DFT results

PBE gives PtAs2 (Pa-3) (remark: without LO-TO splitting) an ω<sub>max</sub>(Γ) of 273 1/cm.
rev-vdW-DF2 gives tetragonal SnZnO<sub>2</sub> (P4mm) a calculated density of 5.546 g/cm^3, an average nearest-neighbor distance ⟨d<sub>NN</sub>⟩ of 2.076 Å, a unit cell dimension a of 3.888 Å, a lattice constant c of 17.12 Å and a mean bond length between the Zn site and its 4 nearest neighbours of 2.018 Å.
RPBE gives YPdInO4 (I4mm) (remark: doubtful: it includes the strain energy of another functional's geometry) a ΔH<sub>f</sub> of -1.7 eV/atom.
PBE predicts that Ru4Ge3Si (R3) (+1% biaxial strain in the (0001) plane) has a volume per atom of 15 Å³ per atom.
r2SCAN+D3(BJ) predicts that FeO4 (C2/c) (remark: doubtful) has a harmonic mean of the directional hole effective masses of 2.821 m_e.
PBE0@PBE predicts that hexagonal GaBN<sub>2</sub> (P-62m) has a calculated band gap of 4.2 eV.
PET-OMat-S (machine-learned potential) predicts that rhombohedral AlMg (R-3m) (-1% uniaxial deformation along [1-100]) (remark: without LO-TO splitting) has an ω<sub>max</sub>(Γ) of 287 1/cm.
WC gives TiMoCo2Al4 (Pmm2) (remark: doubtful: it includes the strain energy of another functional's geometry) a ΔH<sub>f</sub> of -0.2 eV/atom.
Experimentally, Bi2O2Se (I4/mmm) has a volume of 18.49 Å³/atom (diffraction). LDA gives tetragonal Bi<sub>2</sub>O<sub>2</sub>Se (I4/mmm) a volume per atom of 18 Å³ per atom.
PBEsol gives rhombohedral BiFe<sub>2</sub>AsO<sub>6</sub> (R3) (ε<sub>biax</sub> = +3% in the (0001) plane, all other strains zero) (remark: doubtful) an E<sub>strained</sub> − E<sub>unstrained</sub> of 17.91 meV/atom.
PBE predicts that a nanosheet of GeSe (ε<sub>biax</sub> = -1.5% in plane) (remark: without LO-TO splitting) has an ω<sub>max</sub>(Γ) of 222 1/cm.
r2SCAN predicts that orthorhombic IrRuO<sub>4</sub> (Cmmm) (ε<sub>biax</sub> = -2.4% in the (010) plane, all other strains zero) (remark: doubtful) has a shortest Ir–X distance (X in the first shell) of 1.955 Å.
LDA gives a sheet of NbSSe (on the lattice of MoSSe) an electronic density of states near the Fermi level (within about 0.2 eV) of 0.919 states/eV per atom.
PBE predicts that Zn4SeTe3 (P3m1) has a bulk modulus K of 46 GPa.
MACE-MPA-0 (machine-learned potential) predicts that hexagonal Ta<sub>3</sub>Te<sub>4</sub> (P6<sub>3</sub>/m) (remark: without LO-TO splitting) has an ω<sub>max</sub>(Γ) of 177 1/cm.
PBEsol predicts that a nanosheet of TiSe<sub>2</sub> (ε<sub>biax</sub> = +1.5% in plane) has an average nearest-neighbor distance ⟨d<sub>NN</sub>⟩ of 2.541 Å, a vertical distance between the top and bottom atoms of 3.063 Å, a shortest Se–X distance (X in the first shell) of 2.541 Å and a maximum first-shell bond length around selenium of 2.541 Å.
PET-OMat-S (machine-learned potential) predicts that orthorhombic Al<sub>4</sub>Ni<sub>2</sub>CoRu (Pmmm) has a ΔH<sub>f</sub> of -0.7 eV/atom.
PBEsol predicts that orthorhombic Sc<sub>2</sub>BiF<sub>9</sub> (Cmmm) (same cell size and shape as YSc<sub>2</sub>F<sub>9</sub>) has a calculated smallest direct gap of 4.375 eV.
PBEsol predicts that orthorhombic AgPtMo<sub>3</sub>W<sub>3</sub> (Pmmm) has a lowest optical-branch frequency at the BZ center (negative for an imaginary mode) of 111.3 1/cm.
PBEsol gives BeZnSe2 (P3m1) (+1.5% shear strain between [1-100] and [0001]) an E<sub>strained</sub> − E<sub>unstrained</sub> of 0.433 meV/atom and a shear stress component of 0.466 GPa.
MACE-MPA-0 (machine-learned potential) gives orthorhombic Nb<sub>2</sub>TiHf<sub>2</sub>N<sub>5</sub> (Immm) (under biaxial strain of +0.75% in the (010) plane) an E<sub>strained</sub> − E<sub>unstrained</sub> of 1.845 meV/atom and an average in-plane stress (tensile positive) of 3.485 GPa.
PBE+U gives monoclinic MnRb<sub>3</sub>O<sub>3</sub> (P2<sub>1</sub>/c) a ΔH<sub>f</sub> of -1.7 eV/atom.
PBEsol predicts that monoclinic Ni<sub>3</sub>CoGe<sub>2</sub>Si<sub>2</sub> (Pm) (-3% uniaxial deformation along [010]) has an electronic density of states near the Fermi level (within about 0.2 eV) of 0.293 states/eV per atom, an E<sub>strained</sub> − E<sub>unstrained</sub> of 1.311 meV/atom and an axial stress under uniaxial loading (tensile positive) of -1.126 GPa.
PET-OMat-S (machine-learned potential) gives CuPt-ordered Ga<sub>0.5</sub>Al<sub>0.5</sub>As a shear modulus (VRH average) of 39.63 GPa, a Hill Young's modulus E<sub>H</sub> of 98.29 GPa, a Poisson's ratio (Voigt–Reuss–Hill average) of 0.240, a theoretical Vickers hardness (H<sub>v</sub>, empirical model) of 5.984 GPa, a v<sub>L</sub> (polycrystal) of 5.177 km/s and a polycrystalline transverse sound velocity of 3.028 km/s.
SevenNet-0 (machine-learned potential) gives Sr2SbNbO6 (Pmm2) (remark: without LO-TO splitting) an ω<sub>max</sub>(Γ) of 735 1/cm.
LDA predicts that orthorhombic IrWO<sub>4</sub> (Cmmm) has a ΔH<sub>f</sub> of -1.7 eV/atom.
HSE06 predicts that tetragonal ZrOS has a calculated band gap of 1.7 eV.
rev-vdW-DF2 gives trigonal Ge<sub>2</sub>Au<sub>2</sub>Te<sub>5</sub> (P-3m1) (-0.8% uniaxial deformation along [1-100]) a volume per atom of 26 Å³ per atom.
PBE predicts that TbNi4Si (No. 65) (biaxial ε_∥ = -0.5%, (001) plane) has a maximum first-shell bond length around silicon of 2.394 Å and a strain perpendicular to the (001) plane of 0.365 %.
PBE predicts that Fe2Co3Ni3 (Fmmm) (remark: doubtful: it includes the strain energy of another functional's geometry) has a ΔH<sub>f</sub> of 0.0 eV/atom.
LAK predicts that cubic MnSrO<sub>3</sub> (Pm-3m) (remark: not the ground state; doubtful: it includes the strain energy of another functional's geometry) has a ΔH<sub>f</sub> of -2.6 eV/atom.
EAM (force field) gives tetragonal Ni<sub>6</sub>PtFe (P4/mmm) (under +3.38% shear between [100] and [001]) an E<sub>strained</sub> − E<sub>unstrained</sub> of 4.649 meV/atom and a shear stress component of 3.938 GPa.